Computed values

Compound; Space group; Theory; Formation energy [eV per atom]; measured
Nb₇BaO₉; #123; DFT (PBE); -2.28; -
La2NdAu3Te3; P-62m; DFT (PBE); -1.13; -
Tl₂Si₂S₅; #82; r2SCAN meta-GGA; -0.70; -
TiNbSe2; P-3m1; r2SCAN meta-GGA; -0.95; -
GaLu₃O₆; #14; DFT (PBE); -3.00; -
Lu₄N₂S₃; #58; r2SCAN meta-GGA; -2.13; -
Al₂Fe₉Ti₇; #164; r2SCAN meta-GGA; -0.25; -
InLu₃O₆; #148; DFT-LDA; -3.37; -
Al₆Sc₂La; #141; DFT (PBE); -0.44; -
tantalum dihydride; #225; r2SCAN meta-GGA; -0.11; -
CdHg₃Cl₄; #12; r2SCAN+D4; -0.81; -
GaAuZr; #216; HSE06 hybrid DFT; -0.63; -
Ni2SiO4; Fd-3m; r2SCAN+U+rVV10; -2.04; formation enthalpy -1390 kJ/mol (powder, 298.15 K)
BaAgC₃N₃; #11; r2SCAN meta-GGA; -0.15; -
cesium trichlorocuprate(II); #148; r2SCAN+rVV10; -1.37; -
Y7Rh5Te8; Amm2; r2SCAN+rVV10; -1.34; -